Calculated properties

Ta<sub>2</sub>NbBiO<sub>10</sub> (Pm, monoclinic); PET-OMat-S (machine-learned potential) (remark: without LO-TO splitting); highest phonon wavenumber at q = 0 (without LO–TO splitting): 866 cm^-1
ZnSnO<sub>2</sub> (P2<sub>1</sub>/m, monoclinic); PBE+D3(BJ) (remark: without LO-TO splitting); highest phonon wavenumber at q = 0 (without LO–TO splitting): 570 cm^-1
In<sub>6</sub>Se<sub>7</sub> (P2<sub>1</sub>/m, monoclinic), (001) in-plane biaxial strain of +2.4%; r²SCANh (remark: doubtful); calculated band gap: 0.80 eV; vs lab value: unstrained In6Se7 (P21/m): band gap 0.73 eV (300 K, microtransmittance)
RuIr<sub>2</sub>NbO<sub>8</sub> (Cmm2, orthorhombic), under uniaxial strain of -0.8% in the [001] direction; PBE; longest Ru bond length in the first coordination shell: 2.010 Å; mean transverse normal strain: 0.314 %
V<sub>6</sub>PtSi (Pm-3, cubic), (001) in-plane biaxial strain of -1.5%; PET-OMat-S (machine-learned potential); strain energy: 7.869 meV per atom; mean in-plane stress (negative in compression): -6.415 GPa
SrZrGaSb (Amm2), +1% uniaxial strain along [100]; SevenNet-0 (machine-learned potential) (remark: doubtful: it relaxed to a cell whose proportions differ from the given one's by over 8%); cell volume per atom: 28.1 Å^3/atom
hexagonal dinickel silicide, at p = 5 GPa; PBEsol; electronic density of states near the Fermi level (within about 0.2 eV): 0.543 states/eV per atom
Mo<sub>3</sub>CrN<sub>4</sub> (P-3m1, trigonal), under uniaxial strain of -1.6% in the [1-100] direction; PBEsol; a-axis lattice constant: 2.767 Å; cell length c: 11.04 Å; crystal density: 8.888 g/cm^3; mean nearest-neighbor separation: 2.097 Å; minimum distance from N to its nearest neighbors: 2.017 Å; longest N bond length in the first coordination shell: 2.153 Å
Si<sub>3</sub>CGe<sub>2</sub> (P3m1, trigonal), at p = 2 GPa; PBE; electronic density of states near the Fermi level (within about 0.2 eV): 0.141 states/eV per atom
NiAl2 (C2/m), -1.5% biaxial strain in the (001) plane; EAM (force field); cell volume per atom: 12.9 Å^3/atom
Ti<sub>2</sub>Ga (P6<sub>3</sub>/mmc, hexagonal); PBEsol; formation energy: -0.44 eV atom⁻¹; vs lab value: formation enthalpy -117 kJ/mol (give or take 0.015, by high-temperature direct synthesis calorimetry)
GeSiN2O (Cm); SevenNet-0+D3(BJ) (machine-learned potential); cell volume per atom: 12.8 Å^3/atom
Sn4S7Se (R3m); r2SCAN (remark: doubtful: it includes the strain energy of another functional's geometry); formation energy: -0.48 eV atom⁻¹
PbSTe, sheet, on the lattice of SnSTe; r2SCAN; calculated band gap: 0.00 eV
ordered LiFeP<sub>0.5</sub>As<sub>0.5</sub> (P4mm, tetragonal), (110) in-plane biaxial strain of +1%; MACE-MPA-0 (machine-learned potential); cell volume per atom: 14.1 Å^3/atom
KBiZr<sub>2</sub>O<sub>6</sub> (P4/mmm, tetragonal); PBEsol; formation energy: -2.63 eV atom⁻¹
C15 ScAl<sub>2</sub>, under uniaxial strain of -0.75% in the [111] direction; PBEsol; cell volume per atom: 17.7 Å^3/atom
WMo3S2Se6 (Cm); GFN1-xTB (tight binding) (remark: doubtful: it relaxed to a cell whose proportions differ from the given one's by over 8%); cell volume per atom: 19.2 Å^3/atom
ordered Ba<sub>0.5</sub>Sr<sub>0.5</sub>TiO<sub>3</sub> (Pm, monoclinic); r²SCANh; calculated band gap: 3.22 eV; vs lab value: Ba0.5Sr0.5TiO3 (alloy, Pm-3m): band gap 3.46 eV (film, optical absorption edge)
Ir<sub>2</sub>Cu<sub>3</sub>Al<sub>3</sub> (P-6m2, hexagonal); PET-OMAD-S (machine-learned potential); C<sub>44</sub>: 22.35 GPa
ZrSnSe<sub>4</sub> (I-4, tetragonal); MACE-MPA-0 (machine-learned potential) (remark: doubtful: it relaxed to a cell whose proportions differ from the given one's by over 8%); cell volume per atom: 39.7 Å^3/atom
HfSnO<sub>4</sub> (P-4m2, tetragonal); HSEsol; calculated band gap: 3.00 eV
La<sub>2</sub>RuAlO<sub>6</sub> (P4/mmm, tetragonal), at p = 5 GPa; PBE; magnetization M: 0.07 μ_B/atom
Pb<sub>3</sub>Zr<sub>2</sub>O<sub>7</sub> (I4/mmm, tetragonal); PBEsol; cell volume per atom: 14.9 Å^3/atom